Fe-Sn compound Fe3Sn in P6_3/mmc, -0.5% uniaxial deformation along [1-100]; HISS (remark: doubtful: the cells may be in different spin or electronic states, so their differences needn't come from the stated change); density of states N(E) averaged over approximately E_F ± 0.2 eV 0.291 states/eV per atom; spin polarization ratio near the Fermi energy -24.50 %; highest spin moment of any atom 3.008 μ_B; vs expt.: unstrained Fe3Sn (P63/mmc): ordered moment 2.27 μB (single crystal, for Fe, 2 K, SQUID saturation magnetisation per Fe)
Mg-Co-Ag-In compound MgCoAgIn in P-42m, at the lattice parameters of MgIrAgIn; r²SCAN; density of states N(E) averaged over approximately E_F ± 0.4 eV 0.355 states/eV per atom; spin polarization ratio near the Fermi energy -28.01 %; highest spin moment of any atom 1.804 μ_B
BiSbSe2Te in P3m1; r²SCAN+D3(BJ); bulk modulus 33 GPa; vs expt.: BiSbSe2Te (alloy, R-3m): bulk modulus 46.5 GPa (high-pressure X-ray diffraction)
Y2OsNiGe4 in Amm2; r²SCAN; cell volume per atom 18.6 Å³/atom
Pb2CGe in R3m, +0.75% uniaxial strain along [0001]; r²SCAN; a 4.083 Å; unit cell dimension c 21.02 Å; D_calc 8.188 g/cm3; nearest-neighbor distance averaged over all atoms 2.430 Å; minimum distance from C to its nearest neighbors 2.300 Å; distance from C to its farthest first-shell neighbor 2.451 Å
IrAsS in Pmn21; vdW-DF-C09; CBM effective mass 0.52 m0
manganese rhodium antimonide (Mn2Rh3Sb) in P-3m1; AM05; cell volume per atom 14.5 Å³/atom
Ca-Co-Ni compound Ca2CoNi3 in C2/m, +3.6% strain along [010], no Poisson relaxation; HSE12; density of states N(E) averaged over approximately E_F ± 0.4 eV 0.261 states/eV per atom; spin polarization ratio near the Fermi energy -3.02 %; highest spin moment of any atom 1.891 μ_B
yttrium scandium oxide (YSc2O3) in P-3m1; MACE-MPA-0 (machine-learned potential); frequency of the lowest Γ-point optical mode (negative values denote imaginary frequencies) 113.9 cm⁻¹
V-Cr-Mo compound V8CrMo in C2/m; MACE-MPA-0 (machine-learned potential); cell volume per atom 13.4 Å³/atom
VAu3 in Pm-3m, on the lattice of VPt3; GGA-PBEsol; bulk modulus 319 GPa
K2NiF4-type Ca2GeO4 in I4/mmm, -1.5% biaxial strain in the (001) plane; LDA; harmonic average of the effective mass of holes over crystal directions 1.190 m0; elastic strain energy 5.226 meV/atom; average in-plane normal stress (+ tensile, − compressive) -4.904 GPa
Mg4Sn3GeAs8 in P1, +1% uniaxial deformation along [001]; GGA-PBEsol; harmonic average of the effective mass of holes over crystal directions 0.165 m0; elastic strain energy 0.419 meV/atom; uniaxial normal stress (compression negative) 0.548 GPa
Cu2Al3 in I4/mmm; r²SCAN; density of states N(E) averaged over approximately E_F ± 0.2 eV 0.322 states/eV per atom
Mg-Sc-Ir compound MgScIr4 in F-43m, -1% uniaxial deformation along [111]; GGA-PBEsol; cell volume per atom 16.2 Å³/atom
Sb2WO6 in C2/m; PET-OMat-S (machine-learned potential); cell volume per atom 14.6 Å³/atom; vs expt.: Sb2WO6 (P-1): volume 14.04 Å³/atom (295 K, diffraction)
Pb2ZnS2Se in Cmc21, -1.5% biaxial strain in the (001) plane; GGA-PBEsol; cell volume per atom 27.4 Å³/atom
Li2HgGeS2Se2 in Fmm2; r²SCAN; CBM effective mass 0.19 m0
U-Rh-Cd compound U2RhCd8 in P4/mmm; rVV10; density of states N(E) averaged over approximately E_F ± 0.4 eV 1.284 states/eV per atom
ScWN3 in C2/m; GGA-PBEsol (remark: doubtful: the gap is so narrow that the bands may be inverted); CBM effective mass 0.41 m0
niobium boride (Nb5B6) in Cmmm, +1.5% uniaxial deformation along [010]; r²SCAN; distance from B to its farthest first-shell neighbor 1.878 Å; avg. transverse strain ε_T -0.310 %
C10HgMn2O10 in P-1, at 4.5 GPa; rVV10; calculated energy gap 2.71 eV
Pd-Cu-In compound Pd2CuIn in P4/mmm, under biaxial strain of +2% in the (110) plane; HSE06; density of states N(E) averaged over approximately E_F ± 0.2 eV 0.169 states/eV per atom; Fermi-surface average of v_F 6.847 10⁵ m/s
thoreaulite (Ta2SnO6), under biaxial strain of -1.5% in the (010) plane; PET-OMAD-S (machine-learned potential); cell volume per atom 12.7 Å³/atom; vs expt.: unstrained Ta2SnO6 (Cc): volume 12.85 Å³/atom (diffraction)
C3H20N4S10 in Fmm2, at 1.5 GPa; MACE-MPA-0+D3(BJ) (machine-learned potential); cell volume per atom 12.2 Å³/atom
In4NAs3 in Pmm2; PBEsol+D3(BJ); density of states N(E) averaged over approximately E_F ± 0.2 eV 0.047 states/eV per atom
hafnium zirconium titanium nitride (HfZrTi6N8) in Fmmm, +3% shear, axes [100] and [010]; GGA-PBEsol; calculated energy gap 0.00 eV
LaNi2Ga in P63/mmc; SevenNet-l3i5 (machine-learned potential); bulk modulus 88 GPa
Nb5CN4 in R-3m, at 6 GPa; GGA-PBEsol; cell volume per atom 10.4 Å³/atom
Nb2MnCu9 in P4/mmm; GGA-PBEsol (remark: not the ground state); calculated energy gap 0.00 eV
Sc-Pd-Zn-In compound Sc2Pd4ZnIn in R-3m, under biaxial strain of +1.5% in the (11-20) plane; PET-OMAD-S (machine-learned potential); elastic strain energy 4.116 meV/atom; average in-plane normal stress (+ tensile, − compressive) 2.612 GPa
Fe-Ag-Ga compound Fe2AgGa3 in P4/mmm, ferromagnetic configuration; GGA-PBEsol; a 2.834 Å; unit cell dimension c 9.805 Å; D_calc 9.042 g/cm3; nearest-neighbor distance averaged over all atoms 2.515 Å